DFT results

| Compound | Symmetry | System | Method | Result | experiment |
|---|---|---|---|---|---|
| AcCuSn | P6$_{3}$/mmc | - | r2SCAN | computed band gap 0.00 eV | - |
| CdVO$_{3}$ | Cmcm | - | r2SCAN | total magnetic moment per atom 0.00 μB/atom | CdVO3 (Pnma): net moment 0.2 μB/atom (roughly, at 2 K, by SQUID magnetometry, on a polycrystal) |
| LuCoB$_{4}$ | Cmcm | - | r2SCAN | crystallographic density D$_{x}$ 8.64 g/cc; formation energy with respect to competing phases 48 meV atom⁻¹; cohesive energy (E$_{coh}$) 6.22 eV atom⁻¹; electronic DOS g(E$_{F}$) 0.24 per eV per atom | - |
| SrI$_{2}$ (strontium iodide) | C2/m | - | r2SCAN+rVV10 | crystallographic density D$_{x}$ 3.63 g/cc; cohesive energy (E$_{coh}$) 3.52 eV atom⁻¹ | SrI2 (Pbca): density 4549 kg/m³ (298 K), cohesive energy 224.2 kcal/mol |
| Si$_{2}$H$_{4}$O(OH)Cl | P1 | - | r2SCAN+rVV10 | total magnetic moment per atom 0.00 μB/atom | - |
| VO | Immm | - | PBE+U | crystallographic density D$_{x}$ 5.34 g/cc | VO (rock-salt, Fm-3m): density 5.758 g/cm³ (287 K) |
| HfNiAl | P$\bar{6}$2m | - | r2SCAN | shear modulus μ 84 GPa; modulus of elasticity in tension 215 GPa | - |
| Sn (tin) | R$\bar{3}$ | - | r2SCAN | V/N 31.5 Å^3/atom | Sn (I41/amd): volume 27.06 Å³/atom (298 K, diffraction) |
| LiNb$_{2}$O$_{4}$ | Pnnm | - | r2SCAN | crystallographic density D$_{x}$ 5.44 g/cc; formation energy with respect to competing phases 103 meV atom⁻¹; cohesive energy (E$_{coh}$) 6.27 eV atom⁻¹; electronic DOS g(E$_{F}$) 0.47 per eV per atom | - |
| double perovskite Ba$_{2}$YSbO$_{6}$ | Fm$\bar{3}$m | - | r2SCAN | electronic contribution to the dielectric constant from r2SCAN 3.95 | - |
| Ca$_{2}$Ni$_{3}$O$_{6}$ | C2/m | - | r2SCAN+U | V/N 11.1 Å^3/atom | - |
| tetragonal bismuth oxybromide | - | temperature: 300, carriers: electrons, doping: 19 | r2SCAN | deformation potential Ξ of the conduction band 4.4 eV; ε$_{inf}$ specified in the AMSET settings 6.0 | - |
| BiPdO2Br | I4mm | - | r2SCAN+rVV10 | total magnetic moment per atom 0.00 μB/atom | - |
| MnGeO3 | Pmma | - | r2SCAN+U | computed minimum vertical gap between the valence and conduction bands 1.78 eV | - |
| SrV$_{2}$F$_{6}$ | C2/m | - | r2SCAN | E$_{form}$ -3.38 eV atom⁻¹ | - |
| Ra$_{3}$MnS$_{5}$ | P6$_{3}$/m | - | r2SCAN+rVV10 | crystallographic density D$_{x}$ 6.11 g/cc; formation energy with respect to competing phases 56 meV atom⁻¹; cohesive energy (E$_{coh}$) 4.44 eV atom⁻¹ | - |
| Ho$_{2}$NiSn$_{6}$ | Cmmm | - | r2SCAN | crystallographic density D$_{x}$ 8.49 g/cc; formation energy with respect to competing phases -16 meV atom⁻¹; electronic DOS g(E$_{F}$) 0.30 per eV per atom | - |
| MgS$_{2}$O$_{7}$ (magnesium pyrosulfate) | P2$_{1}$2$_{1}$2$_{1}$ | - | r2SCAN | E$_{form}$ -1.77 eV atom⁻¹ | - |
| Ag$_{5}$Fe$_{3}$Al$_{2}$S$_{10}$ | C222 | - | r2SCAN | computed minimum vertical gap between the valence and conduction bands 0.89 eV | - |
| Mg$_{2}$Si (magnesium silicide) | P6$_{3}$/mmc | - | PBE | crystallographic density D$_{x}$ 2.25 g/cc; formation energy with respect to competing phases 156 meV atom⁻¹; cohesive energy (E$_{coh}$) 2.52 eV atom⁻¹; electronic DOS g(E$_{F}$) 0.33 per eV per atom | Mg2Si (cubic, Fm-3m): density 1.94 g/cm³ (298 K) |
| LiMn6Bi6 | P-62m | - | r2SCAN | crystallographic density D$_{x}$ 8.76 g/cc; formation energy with respect to competing phases 45 meV atom⁻¹; cohesive energy (E$_{coh}$) 2.73 eV atom⁻¹; electronic DOS g(E$_{F}$) 0.40 per eV per atom | - |
| TaW2B4 | Immm | - | PBE | E$_{form}$ -0.49 eV atom⁻¹ | - |
| Li$_{5}$CuN$_{2}$ | Pmmm | - | HSE06 | E$_{form}$ -0.34 eV atom⁻¹ | - |
| beta-NiO(OH) | C2/m | - | r2SCAN+U | crystallographic density D$_{x}$ 4.55 g/cc; formation energy with respect to competing phases 23 meV atom⁻¹ | NiO(OH) (β): density 4.62 g/cm³ (powder, X-ray diffraction) |